DFT results

Calculations on GaSe [I4/mcm] with r2SCAN+rVV10 yield a formation energy per atom of -0.47 eV/atom. In experiments on GaSe (phase not stated), the formation enthalpy is -38 kcal/mol, or -0.824 eV/atom (298 K).
With DFT (r2SCAN), we obtain for HgTb4S2 [No. 63] a cell volume per atom of 24.9 Å³ per atom.
Calculations on PaLi3Se4 [No. 13] with DFT (r2SCAN) yield a magnetic moment of 0.00 μB/atom.
Calculations on PtNb7 [No. 123] with DFT (r2SCAN) yield a formation energy per atom of -0.24 eV/atom.
With DFT (r2SCAN), we obtain for a (11-1)-oriented ZrSc5C4 surface [No. 12] a vacuum work function of 2.52 eV.
With r2SCAN+rVV10, we obtain for the (101) surface of Be2Ge2AsP3 [C2] a surface energy γ of 1.28 J/m2.
Calculations on tetragonal BaNi2As2 [I4/mmm] with DFT (r2SCAN) yield a cell volume per atom of 20.1 Å³ per atom.
With DFT (r2SCAN), we obtain for a neutral N vacancy in Ga2Hf5N3 [R-3m] a vacancy-induced change in total magnetic moment of 0.00 μ_B.
Calculations on TbInGe2O7 [C2] with DFT (r2SCAN) yield a bulk elastic modulus of 132 GPa.
Calculations on Ca11CdO12F12 [No. 1] with hybrid DFT (HSE06) yield a calculated fundamental gap including spin–orbit effects of 5.03 eV.
With hybrid DFT (HSE06), we obtain for defect chalcopyrite CdGa2Se4 [I-4] a calculated electronic band gap of 2.40 eV. When it is measured, the band gap is 2.43 eV.
With learned potential, on a structure that it relaxed and DFT didn't, we obtain for a (100)-oriented V4FeNiO12 surface [No. 5] (slab: large) a CO adsorption energy from a machine learning potential (structure relaxed with that potential, not DFT) of -0.729 eV.
With r2SCAN+U, we obtain for vanadium pentoxide (V2O5) [No. 63] a formation energy per atom of -2.25 eV/atom. In the lab, V2O5 (Pmmn) shows a formation enthalpy of -373 kcal/mol (298 K).
With evGW0, we obtain for wurtzite-derived Mg2SbN3 a calculated electronic band gap of 3.31 eV.
With DFT (r2SCAN), we obtain for Ti7Nb8C16Bi [No. 2] a bulk elastic modulus of 263 GPa.
With DFT (r2SCAN), we obtain for a (11-1)-oriented Hf7N8 surface [No. 2] a surface energy γ of 1.82 J/m2.
Calculations on Ir6Th2B [No. 225] with DFT (r2SCAN) yield a magnetic moment of 0.00 μB/atom.
With r2SCAN+rVV10, against HSE06's band edges, we obtain for Si on Te's site in AgMg2InTe4 [I-42m] a donor ionisation energy (EC − ED) of 1.85 eV, a defect acceptor level above the valence band edge of 1.13 eV, a depth of the deepest CTL from the closest band edge of 0.93 eV, a defect emission peak energy of 0.88 eV and a classical capture barrier of 0.79 eV.
With hybrid DFT (HSE06), we obtain for Bi16TiO40S7 [No. 1] a cell volume per atom of 15.0 Å³ per atom.
Calculations on In2Zn3Se6 [No. 8] with hybrid DFT (HSE06) yield a calculated smallest direct band-gap energy Eg,dir of 1.80 eV.
Calculations on MoGaO4 [No. 109] with r2SCAN+U+rVV10 yield a modulus of elasticity in shear of 106 GPa and a Young's modulus of 275 GPa.
With r2SCAN+D4, we obtain for Bi4AgTe7 [No. 164] a formation energy per atom of -0.21 eV/atom.
Calculations on the (001) surface of Ti5Nb3 [Pmm2] with the study of adsorption in HSE06 (starting from r2SCAN's structures) yield a H adsorption energy (HSE06) of -0.862 eV.
Calculations on Ti2SrO5 [No. 63] with DFT (r2SCAN) yield a D_calc of 4.48 g/cc, an energy above the convex hull of competing phases of 65 meV atom⁻¹ and a cohesion energy of 6.51 eV/atom.
With r2SCAN+U+rVV10, we obtain for a (311)-oriented VTi2O4 surface [No. 43] a surface energy γ of 1.69 J/m2.
Calculations on InB3O6 [Ibam] (element: O) with DFT (r2SCAN) yield a surface oxygen vacancy formation energy of 4.92 eV.
Calculations on Gd2CoSn6 [Cmmm] with DFT (r2SCAN) yield a D_calc of 8.19 g/cc, an energy above the convex hull of competing phases of 15 meV atom⁻¹, a cohesion energy of 3.99 eV/atom and a DOS at the Fermi level of 0.43 per eV per atom.
With RPBE, we obtain for the (111) surface of Pd4GeSb [Pnma] a vacuum work function of 4.38 eV.
With r2SCAN+rVV10, we obtain for ZnBeGe2As4 [No. 82] a magnetic moment of 0.00 μB/atom.
Calculations on a (001)-oriented Mo17RuN36 surface [No. 8] with DFT (r2SCAN) (remark: may be polar) yield a surface energy γ of 1.70 J/m2.
With r2SCAN+rVV10, we obtain for chalcopyrite ZnGeSb2 a magnetic moment of 0.00 μB/atom.
With r2SCAN+rVV10, we obtain for Ga3Sc10Sb3 [No. 189] a bulk elastic modulus of 82 GPa.